DFT results

When SnC8Si [P1] (P1 order with 80% unlike pairs) is calculated with rev-vdW-DF2 (remark: doubtful: it includes the strain energy of another functional's geometry), the enthalpy of formation is 0.77 eV per atom.

We ran DFT (PBEsol) on Al1 O3 Sc1 [R3] and found that its atomic volume is 10.0 A^3/atom. In the lab, Al1 O3 Sc1 (Pnma) shows a volume of 9.30 Å³/atom (293 K, diffraction).

We ran DFT (PBE) on orthorhombic LaScO3 [Pnma] ((001) biaxial strain, ε = -1.2%) and found that its E_strain is 3.308 meV per atom and its mean in-plane stress σ_∥ (positive = tensile) is -3.162 GPa.

We ran DFT (PBE) on a freestanding sheet of S6 Sn2 Zr1 (+1% in-plane biaxial strain) and found that its mean nearest-neighbor separation is 2.591 Å, its thickness excluding van der Waals radii is 2.942 Å, its shortest Zr–neighbor distance in the first coordination shell is 2.583 Å and its d_max from Zr to its first coordination shell is 2.637 Å.

We ran WC on RbNbO3 [Pm-3m] (remark: doubtful) and found that its harmonic mean of the directional hole effective masses is 1.420 m₀.

We ran SCAN on Nb1 Ta1 W2 [P2/m] (under uniaxial strain of -3% in the [100] direction) and found that its electronic DOS in a window of about ±0.2 eV centered on the Fermi energy is 0.626 states/eV per atom.

When B1 C2 N1 [P222_1] (external pressure of 6 GPa) is calculated with DFT (PBE), the static ε_r is 6.7.

We ran rigid-ion Morse (force field) on Ba2 O6 Sn1 Zr1 [P4/mmm] and found that its atomic volume is 14.4 A^3/atom.